Cd2Hg2SeS2Te (Pm), -1% uniaxial strain along [010]
functional: Hartree-Fock
atomic volume: 31 Å^3/atom

NiGeF₆ (No. 148)
functional: DFT (PBEsol)
magnetic moment: 0.2 μ_B/atom

Cd3Hg3Se2Te4 (C222)
functional: DFT (r2SCAN)
Cd–neighbour distance averaged over the 4 closest atoms: 2.779 Å

Fe₄BiAs (No. 74)
functional: PET-OMat-S (machine-learned potential)
ΔHf: 0.2 eV/atom

K₂Ca₂SbBi (No. 99)
functional: DFT (PBEsol)
ΘD (elastic): 160.8 K

ZrTiO₄ (No. 5)
functional: hybrid DFT (HSE06)
calculated band gap: 4.1 eV
lab value: ZrTiO4 (alloy, Pbcn): band gap = 3.65 eV (diffuse reflectance at room temperature)

MgHgZn3S5 (R3m)
functional: DFT (PBEsol)
atomic volume: 21 Å^3/atom

Li3NbS4 (P-43m)
functional: DFT (PBEsol)
lowest zone-center optical phonon frequency (negative if imaginary): 87.82 cm⁻¹

B₂PAs (No. 115), under biaxial strain of -0.75% in the (100) plane
functional: DFT (r2SCAN)
atomic volume: 12 Å^3/atom

Be₂HgZnTe₄ (No. 156)
functional: hybrid DFT (HSE06)
calculated Eg (direct): 1.528 eV

Si₃Sb₄ (No. 227)
functional: hybrid DFT (HSE06)
remark: doubtful: it includes the strain energy of another functional's geometry
ΔHf: 0.4 eV/atom

Cd₆Se₂Te₃S (No. 5)
functional: DFT (PBEsol)
⟨d⟩ from the Cd site to its 6 NNs: 2.906 Å

WReSe3Te (P3m1)
functional: optB86b-vdW
atomic volume: 21 Å^3/atom

Al₄N₃As (No. 8)
functional: DFT-LDA
calculated band gap: 0.0 eV

In5Ga2Sb7 (I-4m2)
functional: DFT (r2SCAN)
remark: without LO-TO splitting
top zone-centre optical mode: 208 cm⁻¹

anatase-type SnO₂
functional: DFT (PBEsol)
atomic volume: 14 Å^3/atom
lab value: SnO2 (P42/mnm): volume = 11.92 Å³/atom (diffraction)